r2SCAN+rVV10 run on beta-germanium(IV) nitride, Ir_Ge defect, 1 in 18 finished: M_tot per cell = 1 μ_B, maximum local spin moment = 0.369 μ_B
HSE run on D019 Ti3In (P6_3/mmc), Ta_In defect, 1 in 6 finished: substitutional energy = 0.88 eV
N12 run on tetragonal cadmium(II) selenide (CdSe) (P4_2/mnm), (001)-oriented surface, 10.8 Å film finished: CBM depth below vacuum = 4.11 eV; vs experimental value: CdSe (wurtzite, P63mc): electron affinity 4.95 eV (300 K)
r2SCAN+rVV10 run on orthorhombic Cd4ZnS4Te(010) surface (Imm2), 8.3 Å film finished: VBM depth below vacuum = 5.35 eV
r²SCAN run on BaSrAu4 (Immm), (100) surface, 7.1 Å film finished: DOS near EF (about ±0.2 eV) = 0.279 states/eV per atom
r2SCAN+rVV10 run on tetragonal intermetallic Co2PtNi2Al5 (P4mm) finished: DOS near EF (about ±0.4 eV) = 0.450 states/eV per atom
BEEF-vdW run on In3Al2As5 (C2/m), neutral As vacancy (site 1 of 3), 30-atom cell finished: DOS near EF (about ±0.4 eV) = 0.361 states/eV per atom
GGA-PBEsol run on hexagonal intermetallic UOs2 (P6_3/mmc) finished: volume per atom = 17.0 Å^3/atom; vs experimental value: UOs2 (Fd-3m): volume 17.68 Å³/atom (diffraction)
r²SCAN run on monoclinic intermetallic Ti7Nb3(010) surface (C2/m), 9.2 Å film (remark: doubtful: it includes the strain energy of another functional's geometry) finished: surface energy σ = 2.01 J m-2
MACE-MPA-0 (machine-learned potential) run on monoclinic calcium magnesium molybdenum oxide (CaMgMo2O8) (P2) finished: volume per atom = 12.4 Å^3/atom
rev-vdW-DF2 run on monoclinic tungstic oxide (WO3) (P2_1/m) finished: volume per atom = 12.7 Å^3/atom; vs experimental value: WO3 (P21/c): volume 13.22 Å³/atom (diffraction)
HSE12s run on orthorhombic iron arsenide (Fe5As) (Cmmm), (010)-oriented surface, 17.8 Å film (remark: doubtful) finished: WF = 4.40 eV
PBEsol+DMFT run on rhombohedral intermetallic RuPt2Al4(0001) surface (R-3m), 13.7 Å film finished: largest local d moment surviving at long times in the paramagnet = 0.057 μ_B, max. d-shell μ_inst = 1.355 μ_B, QP mass enhancement = 1.042
GGA-PBEsol run on perovskite ScVO3(001) surface, 7.5 Å film finished: maximum local spin moment = 1.552 μ_B
HSE run on tetragonal intermetallic NbIn (I4/mmm), neutral N_i defect, 24-atom cell finished: DOS near EF (about ±0.4 eV) = 0.406 states/eV per atom
HSE run on monoclinic GaAl4P2Sb3 (Cm) finished: calculated maximum gap around the Fermi energy = 1.377 eV, calculated gap between the highest occupied and lowest unoccupied levels = 1.377 eV
GGA-PBEsol run on tetragonal intermetallic Zr4AuAg(110) surface (P4/mmm), 4.6 Å film finished: WF = 4.03 eV
r²SCAN run on HfZrTi2Ni4Si4 (Cm) finished: DOS near EF (about ±0.4 eV) = 0.596 states/eV per atom, mixing energy relative to HfTiNi2Si2 and ZrTiNi2Si2 in the Amm2 structure = 0.302 meV/atom
r²SCAN run on Sc3RhGa3Si2 (P31m) finished: DOS near EF (about ±0.4 eV) = 0.308 states/eV per atom
LDA (VWN) run on β1-Cu3Al, Cd_Al defect, 25% Cd (remark: doubtful: the k-mesh, or the interpolation on it, may be too coarse) finished: DOS near EF (about ±0.4 eV) = 0.297 states/eV per atom
GGA-PBEsol run on tetragonal intermetallic TaPtZn2(110) surface (P4mm), 8.0 Å film finished: surface energy σ = 1.97 J m-2
B3PW91 run on orthorhombic In3Ga5P7As (Pmm2) finished: calculated maximum gap around the Fermi energy = 1.945 eV, calculated gap between the highest occupied and lowest unoccupied levels = 1.945 eV
BEEF-vdW run on tetragonal calcium gold germanide (CaAu2Ge2) (I4/mmm), neutral Ca_Au defect, 25-atom cell finished: DOS near EF (about ±0.4 eV) = 0.305 states/eV per atom
HISS run on LiAlSi2O6 (C2/c), (001) surface, 4.9 Å film finished: CBM depth below vacuum = 2.55 eV